r²SCAN gives TcNi7 (Fm-3m) a cell volume per atom of 11.1 Å^3/atom.

r²SCAN gives TiPt5P (P4/mmm) a density of 16.46 g/cc, a decomposition energy ΔEd (compound minus competing phases) of 4 meV/atom, a cohesive energy of the solid of 5.92 eV/atom and a DOS at EF of 0.51 per eV per atom.

r²SCAN gives the Ba2Cu2S3(11-2) surface (C2/m) a γ_surf of 0.32 J/m^2.

r2SCAN+U gives K2NaVOF5 (I4mm) (remark: the magnetic order is undecided) a largest local moment of 0.74 Bohr magnetons, a μ0M of 0.08 T and an energy of the lowest non-ferromagnetic order relative to the ferromagnetic state of 0.0 meV per magnetic atom.

r2SCAN, for the best-conducting or the mean polarisation predicts that hexagonal FeGe (P6/mmm) (remark: above a zero of ε1 at 1.29 eV that is too damped to count) has an Epl of the lowest plasmon mode (best-conducting or average polarization) of 18.98 eV.

r²SCAN gives the (0001) surface of CsK2Ho(PO4)2 (P-3m1) (remark: 4f levels left out) an IP of 5.40 eV.

HSE predicts that Tb2PbTe (R-3m) has a density of 8.85 g/cc and a decomposition energy ΔEd (compound minus competing phases) of 20 meV/atom.

HSE predicts that MgCoF6 (R-3) has an E_f of -2.46 eV/atom.

r²SCAN predicts that the (151) surface of ThAl4Si2 (Cmmm) has a work function φ of 3.69 eV.

r2SCAN+rVV10 gives pyrite-type MgTe2 (Pa-3) a cell volume per atom of 29.1 Å^3/atom. Experiment gives MgTe2 (Pa-3) a volume of 28.89 Å³/atom (diffraction).

HSE gives MgSn2O5 (Cmcm) a cell volume per atom of 12.9 Å^3/atom.

r²SCAN predicts that Ti2CoAl8 (P4/mmm) has a K0 of 120 GPa.

r2SCAN+rVV10 gives InAl4Sb5 (Imm2) a highest principal lattice thermal conductivity (LTC) at room temperature from an r2SCAN phonon BTE calculation of 23.66 W m-1 K-1 and an increase in lattice thermal conductivity on isotopic purification at room temperature (dispersion-corrected r2SCAN) of 1.26 %.

r²SCAN predicts that the Mg5Ag3(111) surface (I4/mcm) has a γ_surf of 0.93 J/m^2.

an optimally tuned hybrid (PBE-based, with a spin-orbit correction) predicts that delafossite CuAlO2 (R-3m) has a calculated Eg^dir − Eg (optimally tuned hybrid) of 0.50 eV.

HSE predicts that TmAgTe2 (P3m1) (remark: 4f levels left out) has a calculated minimum vertical gap between the valence and conduction bands of 2.50 eV and a calculated E_gap with SO coupling of 1.51 eV.

HSE predicts that ErCuO2 (R-3m) (remark: 4f moments left out) has a magnetic moment of 0.00 Bohr magnetons per atom.

r²SCAN gives YInN2 (Pna2_1) a shear modulus of 32 GPa and an elastic modulus (E) of 88 GPa.

r²SCAN predicts that the Au2S(100) surface (Pn-3m) has a γ_surf of 0.60 J/m^2.

HSE gives AgZnGaSe3 (Cm) a calculated energy band gap of 1.10 eV.

r²SCAN predicts that Co5SiB2 (I4/mcm) has a cell volume per atom of 9.2 Å^3/atom.

r2SCAN+U predicts that Co3(P2O7)2 (P2_1/c) has a density of 3.57 g/cc and a decomposition energy ΔEd (compound minus competing phases) of 42 meV/atom.

r2SCAN+U+rVV10 predicts that the BaTiF6(100) surface (Fm-3m) has a γ_surf of 0.27 J/m^2.

r²SCAN gives BaRh2B2 (I4/mmm) a density of 6.93 g/cc, a decomposition energy ΔEd (compound minus competing phases) of -44 meV/atom, a cohesive energy of the solid of 5.64 eV/atom and a DOS at EF of 0.22 per eV per atom.